{"compound": "Pd6BBi2", "space_group": "Fm-3m, no. 225", "method": "r²SCAN", "unit-cell edge length a [Å]": 8.425, "mass per unit volume [g/cm³]": 11.86, "average nearest-neighbour interatomic distance [Å]": 2.308}
{"compound": "SrNiCuZn", "space_group": "R3m, no. 160", "method": "r²SCAN", "unit-cell edge length a [Å]": 4.187, "cell parameter along the c axis [Å]": 15.70, "mass per unit volume [g/cm³]": 5.753, "average nearest-neighbour interatomic distance [Å]": 2.559}
{"compound": "CsRbLi2Br4", "space_group": "Imm2, no. 44", "method": "r²SCAN", "unit-cell edge length a [Å]": 4.335, "b-axis length [Å]": 7.605, "cell parameter along the c axis [Å]": 15.98, "mass per unit volume [g/cm³]": 3.478, "average nearest-neighbour interatomic distance [Å]": 2.780, "shortest Li nearest-neighbour distance [Å]": 2.479}
{"compound": "B2AsSb", "space_group": "R3m, no. 160", "method": "r²SCAN", "unit-cell edge length a [Å]": 3.556, "cell parameter along the c axis [Å]": 34.84, "mass per unit volume [g/cm³]": 5.700, "average nearest-neighbour interatomic distance [Å]": 2.130}
{"compound": "V2CrRuN4", "space_group": "P3m1, no. 156", "system": "-1.2% uniaxial strain parallel to [1-100]", "method": "r²SCAN", "unit-cell edge length a [Å]": 2.732, "cell parameter along the c axis [Å]": 10.64, "mass per unit volume [g/cm³]": 7.457, "average nearest-neighbour interatomic distance [Å]": 2.032, "shortest N nearest-neighbour distance [Å]": 1.991, "distance from nitrogen to the furthest atom in its first coordination sphere [Å]": 2.178}
{"compound": "rhombohedral perovskite LaNiO3", "measured": "a = 5.453, c = 13.101 Å (trigonal), density = 7.219 g/cm³ (rhombohedral)", "method": "r²SCAN", "unit-cell edge length a [Å]": 5.430, "cell parameter along the c axis [Å]": 13.07, "mass per unit volume [g/cm³]": 7.331, "average nearest-neighbour interatomic distance [Å]": 2.033, "minimum distance from Ni to any other atom [Å]": 1.925}
{"compound": "Sc6WO12", "space_group": "R-3, no. 148", "system": "+1.2% (0001) biaxial strain", "measured": "unstrained Sc6WO12 (R-3): a = 9.326, c = 8.826 Å (diffraction)", "method": "HSE06", "unit-cell edge length a [Å]": 9.367, "cell parameter along the c axis [Å]": 8.664, "mass per unit volume [g/cm³]": 4.884, "average nearest-neighbour interatomic distance [Å]": 2.007, "shortest O nearest-neighbour distance [Å]": 1.920, "distance from oxygen to the furthest atom in its first coordination sphere [Å]": 2.240}
{"compound": "FeRh4CuGa2", "space_group": "P4/mmm, no. 123", "method": "r²SCAN", "unit-cell edge length a [Å]": 4.215, "cell parameter along the c axis [Å]": 5.968, "mass per unit volume [g/cm³]": 10.50, "average nearest-neighbour interatomic distance [Å]": 2.580}
{"compound": "GeSi6C6Sn", "space_group": "R3m", "method": "r²SCAN", "unit-cell edge length a [Å]": 3.219, "cell parameter along the c axis [Å]": 57.45, "mass per unit volume [g/cm³]": 4.174, "average nearest-neighbour interatomic distance [Å]": 1.925}
{"compound": "Pb2CaB6O12", "space_group": "R-3, no. 148", "system": "-1.5% (0001) biaxial strain", "method": "r2SCAN+rVV10", "unit-cell edge length a [Å]": 6.949, "cell parameter along the c axis [Å]": 17.17, "mass per unit volume [g/cm³]": 4.936, "average nearest-neighbour interatomic distance [Å]": 1.509, "shortest B nearest-neighbour distance [Å]": 1.328, "distance from boron to the furthest atom in its first coordination sphere [Å]": 1.397}
{"compound": "Ir3Cd7", "space_group": "Im-3m, no. 229", "method": "r²SCAN", "unit-cell edge length a [Å]": 9.441, "mass per unit volume [g/cm³]": 10.76, "average nearest-neighbour interatomic distance [Å]": 2.759, "shortest Ir nearest-neighbour distance [Å]": 2.728, "distance from iridium to the furthest atom in its first coordination sphere [Å]": 2.805}
{"compound": "Zr3In2S6", "space_group": "C2/m", "system": "-2.25% biaxial strain in the (010) plane", "method": "r²SCAN", "unit-cell edge length a [Å]": 6.150, "b-axis length [Å]": 10.99, "cell parameter along the c axis [Å]": 7.760, "mass per unit volume [g/cm³]": 4.565, "average nearest-neighbour interatomic distance [Å]": 2.652, "shortest S nearest-neighbour distance [Å]": 2.574}
{"compound": "MgZn2InGaO6", "space_group": "Pm, no. 6", "system": "+1% (001) biaxial strain", "method": "r²SCAN", "unit-cell edge length a [Å]": 5.796, "b-axis length [Å]": 3.339, "cell parameter along the c axis [Å]": 13.80, "mass per unit volume [g/cm³]": 5.468, "average nearest-neighbour interatomic distance [Å]": 1.972, "shortest In nearest-neighbour distance [Å]": 2.012}
{"compound": "Cd5HgS3TeSe2", "space_group": "Cm, no. 8", "method": "HSE06", "unit-cell edge length a [Å]": 15.92, "b-axis length [Å]": 4.316, "cell parameter along the c axis [Å]": 10.26, "mass per unit volume [g/cm³]": 5.596, "average nearest-neighbour interatomic distance [Å]": 2.599, "β angle of the conventional unit cell [°]": 105.5}
{"compound": "AgAlTe2", "space_group": "I-42d", "system": "at 4.5 GPa", "measured": "AgAlTe2 (chalcopyrite, I-42d) at ambient pressure: a = 6.309, c = 11.85 Å (298 K)", "method": "HSE06", "unit-cell edge length a [Å]": 6.220, "cell parameter along the c axis [Å]": 11.74, "mass per unit volume [g/cm³]": 5.705, "average nearest-neighbour interatomic distance [Å]": 2.608, "shortest Al nearest-neighbour distance [Å]": 2.571, "distance from aluminum to the furthest atom in its first coordination sphere [Å]": 2.571}
{"compound": "Ba2SrSn2O7", "space_group": "I4/mmm, no. 139", "system": "external pressure of 10 GPa", "method": "r²SCAN", "unit-cell edge length a [Å]": 4.030, "cell parameter along the c axis [Å]": 20.96, "mass per unit volume [g/cm³]": 6.944, "average nearest-neighbour interatomic distance [Å]": 2.171, "shortest O nearest-neighbour distance [Å]": 2.003, "distance from oxygen to the furthest atom in its first coordination sphere [Å]": 2.050}
{"compound": "ZrPt2Se6", "space_group": "C2/m, no. 12", "system": "-1.2% (001) biaxial strain", "method": "HSE06+D3", "unit-cell edge length a [Å]": 13.88, "b-axis length [Å]": 3.676, "cell parameter along the c axis [Å]": 8.335, "mass per unit volume [g/cm³]": 7.760, "average nearest-neighbour interatomic distance [Å]": 2.522, "shortest Pt nearest-neighbour distance [Å]": 2.467}
{"compound": "Ta3Cr2", "space_group": "I4/mmm, no. 139", "system": "+1.2% (001) biaxial strain", "method": "r²SCAN", "unit-cell edge length a [Å]": 3.151, "cell parameter along the c axis [Å]": 15.65, "mass per unit volume [g/cm³]": 13.82, "average nearest-neighbour interatomic distance [Å]": 2.669, "shortest Ta nearest-neighbour distance [Å]": 2.658, "distance from tantalum to the furthest atom in its first coordination sphere [Å]": 3.287}
{"compound": "CeZnPO", "space_group": "R-3m", "measured": "a = 4.012, c = 31.21 Å", "method": "PBEsol", "unit-cell edge length a [Å]": 3.931, "cell parameter along the c axis [Å]": 30.45, "mass per unit volume [g/cm³]": 6.174, "average nearest-neighbour interatomic distance [Å]": 2.353}
{"compound": "CaLu2O4", "space_group": "Fd-3m, no. 227", "measured": "CaLu2O4 (CaFe2O4 type, Pnma): density = 8.09 g/cm³ (single crystal, X-ray diffraction)", "method": "r²SCAN", "unit-cell edge length a [Å]": 9.456, "mass per unit volume [g/cm³]": 7.133, "average nearest-neighbour interatomic distance [Å]": 2.246}
{"compound": "AlWTiHf2N5", "space_group": "Imm2", "system": "-2% uniaxial strain along [010]", "method": "r²SCAN", "unit-cell edge length a [Å]": 3.038, "b-axis length [Å]": 4.274, "cell parameter along the c axis [Å]": 15.62, "mass per unit volume [g/cm³]": 11.22, "average nearest-neighbour interatomic distance [Å]": 2.109, "shortest Hf nearest-neighbour distance [Å]": 2.138}
{"compound": "Pt2In3", "space_group": "P-3m1", "system": "-2% uniaxial strain along [11-20]", "measured": "unstrained Pt2In3 (D5_13, P-3m1): a = 4.53, c = 5.51 Å", "method": "r²SCAN", "unit-cell edge length a [Å]": 4.575, "cell parameter along the c axis [Å]": 5.622, "mass per unit volume [g/cm³]": 12.14, "average nearest-neighbour interatomic distance [Å]": 2.740, "shortest Pt nearest-neighbour distance [Å]": 2.731, "distance from platinum to the furthest atom in its first coordination sphere [Å]": 3.271}
{"compound": "ZnSe", "space_group": "P6_3mc, no. 186", "system": "-0.8% uniaxial strain parallel to [11-20]", "measured": "unstrained ZnSe (F-43m): density = 5.3 g/cm³ (polycrystal, hot-pressed)", "method": "PBEsol", "unit-cell edge length a [Å]": 3.984, "cell parameter along the c axis [Å]": 32.60, "mass per unit volume [g/cm³]": 5.380, "average nearest-neighbour interatomic distance [Å]": 2.435, "shortest Se nearest-neighbour distance [Å]": 2.434, "distance from selenium to the furthest atom in its first coordination sphere [Å]": 2.444}
{"compound": "Cs2HgSe2", "space_group": "C2/m", "system": "-1.2% biaxial strain in the (001) plane", "method": "PBEsol", "unit-cell edge length a [Å]": 15.72, "b-axis length [Å]": 5.545, "cell parameter along the c axis [Å]": 4.761, "mass per unit volume [g/cm³]": 4.997, "average nearest-neighbour interatomic distance [Å]": 2.919, "shortest Hg nearest-neighbour distance [Å]": 2.429}